Calculated properties

compound & symmetry & case & functional & remark & result & experiment \\
\hline
Tl$_{2}$BiSc$_{5}$Te$_{10}$ & No. 12 & temperature: 300 & Boltzmann equation in r2SCAN & - & mean width of the phonons, as a share of their frequency, at 300 K by the Boltzmann equation in r2SCAN 9.92 % & - \\
NbV$_{3}$O$_{10}$ & No. 115 & - & HSE06 with spin-orbit coupling where it matters, averaged at 300 K, over all directions & - & mean hole mass in HSE06 2.34 mₑ & - \\
GeV2O4 & Fd-3m & - & r2SCAN+U & - & energy of formation -2.1 eV/atom & - \\
BeAlAsTe & No. 160 & temperature: 300 & Boltzmann equation in r2SCAN & - & mean lattice thermal conductivity in r2SCAN at 300 K 55.4 W/(m K); lattice thermal conductivity in its worst direction at 300 K by the Boltzmann equation in r2SCAN 45.46 W/(m K); ratio of the best direction's lattice thermal conductivity to the worst's at 300 K by the Boltzmann equation in r2SCAN 1.33; mean width of the phonons, as a share of their frequency, at 300 K by the Boltzmann equation in r2SCAN 0.32 %; share of the lattice thermal conductivity that is tunnelling between modes at 300 K by the Boltzmann equation in r2SCAN 0.14 % & - \\
LiTi4N4 & I4/m & - & DFT (PBEsol) & - & theoretical band gap 0.0 eV & - \\
La$_{2}$NiN$_{2}$ & No. 139 & - & r2SCAN, Reuss's bound at 300 K & - & Reuss bulk modulus at 300 K by r2SCAN 113.8 GPa & - \\
strontianite (SrCO3) & Pnma & - & r2SCAN meta-GGA & - & volume 13 Å³/atom & volume = 12.84 Å³/atom (diffraction) \\
Rb$_{3}$Au$_{3}$Zn$_{4}$ & No. 164 & - & r2SCAN meta-GGA & - & energy of formation -0.2 eV/atom & - \\
MnAg3 & Imma & - & r2SCAN meta-GGA & - & net moment 0.0 μB/atom & - \\
copper barium tin selenide & No. 40 & - & r2SCAN+rVV10 & - & lattice thermal conductivity in its best direction at 300 K by the Boltzmann equation in r2SCAN 1.55 W/(m K) & - \\
Cs2GaSb2 & Pnma & - & r2SCAN+rVV10 & - & bulk modulus 17 GPa & - \\
(ClF$_{2}$)(PF$_{6}$) & No. 15 & - & r2SCAN+rVV10 & - & density 2.80 g/cm³; energy above competing phases -6 meV/atom; cohesive energy 3.19 eV/atom & - \\
VSiO$_{3}$ & No. 148 & temperature: 300 & r2SCAN+U & without scattering by spins & lattice thermal conductivity in its best direction at 300 K by the Boltzmann equation in r2SCAN+U 33.02 W/(m K); mean lattice thermal conductivity with one isotope of each element at 300 K by the Boltzmann equation in r2SCAN+U 32.53 W/(m K); lattice thermal conductivity along a at 300 K by the Boltzmann equation in r2SCAN+U 33.02 W/(m K); lattice thermal conductivity along b at 300 K by the Boltzmann equation in r2SCAN+U 33.02 W/(m K); lattice thermal conductivity along c at 300 K by the Boltzmann equation in r2SCAN+U 31.33 W/(m K) & - \\
Fe$_{4}$WO$_{9}$ & No. 2 & - & r2SCAN+U & - & lowest optical vibration at Γ -89 cm⁻¹ & - \\
CdGa$_{25}$P$_{25}$S & No. 146 & - & r2SCANh & - & theoretical band gap with spin-orbit coupling 2.29 eV; density 4.18 g/cm³; energy above competing phases 17 meV/atom & - \\
ordered GeTe$_{0.5}$Se$_{0.5}$ & No. 160 & - & r2SCAN+rVV10 & - & shear modulus 27 GPa; Young's modulus 65 GPa & - \\
CsKMgBr$_{2}$Cl$_{2}$ & No. 26 & temperature: 300 & Boltzmann equation in r2SCAN & - & mean width of the phonons, as a share of their frequency, at 300 K by the Boltzmann equation in r2SCAN 8.83 % & - \\
VMoN$_{2}$ & No. 187 & - & r2SCAN meta-GGA & - & density 7.80 g/cm³; energy above competing phases 54 meV/atom; cohesive energy 5.87 eV/atom; states at Fermi level 0.48 per eV per atom & - \\
BiRuIrTeSeS & P21 & - & optB86b-vdW & - & net moment 0.0 μB/atom & - \\
Cs$_{6}$K$_{4}$Pd$_{3}$Pt$_{2}$C$_{10}$ & No. 1 & - & r2SCAN meta-GGA & - & shear modulus 13 GPa; Young's modulus 35 GPa & - \\
Ni$_{2}$(TeO$_{3}$)F$_{2}$ & No. 62 & temperature: 300 & r2SCAN+U & - & share of the heat-carrying phonons' scattering that is by four-phonon collisions at 300 K by the Boltzmann equation in r2SCAN+U 3.7 %; free path beyond which half of the heat is carried at 300 K by the Boltzmann equation in r2SCAN+U 35.0 nm & - \\
NaW$_{3}$Te$_{3}$ & No. 12 & - & r2SCAN+rVV10 & - & energy of formation -0.3 eV/atom & - \\
BeB$_{2}$CN$_{4}$ & No. 8 & - & rev-vdW-DF2 & - & net moment 0.0 μB/atom & - \\
W$_{2}$IrN & No. 187 & - & r2SCAN meta-GGA & - & shear modulus 199 GPa; Young's modulus 509 GPa & - \\
MgZr7O15 & P-1 & (111) surface & r2SCAN meta-GGA & - & surface energy 1.1 J/m2 & - \\
Be$_{4}$B$_{6}$O$_{12}$S & No. 186 & - & r2SCAN meta-GGA & - & volume 9 Å³/atom & - \\
SmHgW$_{2}$O$_{8}$ & No. 14 & - & r2SCAN+rVV10 & 4f moments left out & net moment 0.0 μB/atom & - \\
Ni$_{3}$GeO$_{8}$ & No. 166 & - & r2SCAN meta-GGA & - & volume 10 Å³/atom & - \\
BeSc$_{2}$S$_{4}$ & No. 227 & (310) surface plane & r2SCAN meta-GGA & - & surface energy 0.7 J/m2 & - \\
trifluoramine oxide & No. 164 & - & r2SCAN+rVV10 & - & energy of formation -0.6 eV/atom & - \\
modified-fluorite ruthenium(IV) oxide & - & - & r2SCAN meta-GGA & - & energy of formation -1.1 eV/atom & RuO2 (P42/mnm): formation enthalpy = -313.5 kJ/mol, or -1.083 eV/atom (298.15 K, solid-electrolyte emf with measured heat capacities) \\
ZnGaAsS & No. 25 & wavelength: 530, thickness: 600, diameter: 10, bias: 0.5, gap: HSE06, bands: semilocal & HSE06, with r2SCAN's spin-orbit correction & - & theoretical band gap in the photodiode 1.68 eV & - \\